With DFT-r2SCAN, we obtain for Zr4Pt2NiPd [No. 6] (under biaxial strain of +1.6% in the (001) plane, other dimensions fixed) a calculated band gap of 0.0 eV.
Experiment gives unstrained La3Ga5SnO14 (P321) a band gap of 4.6 eV (UV-vis absorption edge). Calculations on langasite-type La3Ga5SnO14 (under biaxial strain of -1% in the (0001) plane) with DFT-HSE06 yield a calculated band gap of 5.3 eV.
Calculations on Au5In [No. 155] with r²SCAN+rVV10 yield a calculated band gap of 0.0 eV.
Calculations on HgMnH6 [No. 12] with DFT-HSE06 yield a calculated band gap of 0.0 eV.
Calculations on ordered HgGeTe0.5Se0.5 [No. 11] with TASK yield a calculated band gap of 0.0 eV.
With DFT (LDA), we obtain for NaH6PO6 [No. 19] (pressurized to 2.5 GPa) a calculated band gap of 5.5 eV.
With DFT-r2SCAN, we obtain for Pt2NiAgCo8 [No. 10] a calculated band gap of 0.0 eV.
With PBEsol+DMFT, we obtain for Ni6CuAu [P2/m] a calculated band gap of 0.0 eV.
Calculations on Y3Pd2Sn7 [No. 166] with DFT-r2SCAN yield a calculated band gap of 0.0 eV.
Experiment gives Tb2O3 (Ia-3) a band gap of 3.7 eV. Calculations on hexagonal terbium(III) oxide with DFT-HSE06 (remark: doubtful) yield a calculated band gap of 4.4 eV.
With r²SCANh, we obtain for Sb2MoO6 [No. 41] a calculated band gap of 2.8 eV.
Experiment gives unstrained ZnGa2Se4 (phase not stated) a band gap of 2.2 eV (298 K, approximate). With N12, we obtain for zinc gallium selenide [No. 227] (-3% strain applied along the [110] axis) a calculated band gap of 0.4 eV.
With r²SCAN0, we obtain for calcium borophosphate [No. 152] a calculated band gap of 8.6 eV.
Calculations on Cu2MoTe4 [No. 121] with evGW0@r²SCAN yield a calculated band gap of 1.0 eV.
Calculations on NbW3S5Te3 [No. 156] (under biaxial strain of -1.5% in the (0001) plane) with HSE06+D3(BJ) yield a calculated band gap of 0.0 eV.
Calculations on Co3Ni4Pt [No. 10] with DFT-HSE06 yield a calculated band gap of 0.0 eV.
With BLYP, we obtain for Ba2MgBi2 [No. 36] (uniaxially strained by -2.4% along [010], zero transverse strain) a calculated band gap of 0.7 eV.
With DFT-PBEsol, we obtain for VTi2Si2C5 [P3m1] (on the lattice of NbTi2Si2C5) a calculated band gap of 0.0 eV.
Calculations on PtPd2Au [No. 123] (under biaxial strain of +2% in the (001) plane) with DFT-HSE06 yield a calculated band gap of 0.0 eV.
With DFT-HSE06, we obtain for Na2SrSe2 [No. 164] (under biaxial strain of -2% in the (11-20) plane) a calculated band gap of 3.4 eV.
Calculations on UMo4C4 [I4/m] with DFT-HSE06 yield a calculated band gap of 0.0 eV.
Calculations on VRuCoGa [P4mm] with DFT-HSE06 yield a calculated band gap of 0.0 eV.
Experimentally, unstrained S (Fddd) has a band gap of 2.5 eV. With DFT (LDA), we obtain for S [P21/c] (-3.6% biaxial strain in the (100) plane) a calculated band gap of 2.1 eV.
With DD-RSH-CAM, we obtain for KBa2BiO5 [Immm] a calculated band gap of 4.5 eV.